Compound & Space group & Method & Result & lab value \\
\hline
Tl$_3$CoCl$_5$ & P222$_1$, orthorhombic & r²SCAN+U & volume 28 Å³ per atom & Tl3CoCl5 (I4/mcm): volume = 28.62 Å³/atom (diffraction) \\
UO3 & Cmmm & HSE & calculated band gap 3.3 eV & UO3 (phase not stated): band gap = 2.3 eV \\
calcite-type VBO$_3$ & - & r²SCAN+U & magnetic moment 0.4 μB per atom & saturation moment per atom = 0.362 μB (single crystal, static magnetisation) \\
Ti$_{13}$Sb$_3$ & Fm$\bar{3}$, cubic & GGA-PBE & formation energy -0.3 eV per atom & - \\